PbSnO2Se (space group I4mm), at 6 GPa by GGA-PBEsol -> volume 16.2 A^3/atom
EuSnO2Cl2 (space group P4mm) by MACE-MPA-0 (machine-learned potential) -> volume 18.1 A^3/atom
4H-SiC (space group P63mc), at 5 GPa by GGA-PBEsol -> volume 10.1 A^3/atom [measured: SiC (R3m) at ambient pressure: volume = 10.33 Å³/atom (diffraction)]
ordered Na$_{0.5}$Li$_{0.5}$Mn$_{2}$S$_{4}$ (space group F$\bar{4}$3m), under biaxial strain of -1% in the (110) plane by GGA-PBEsol -> volume 17.2 A^3/atom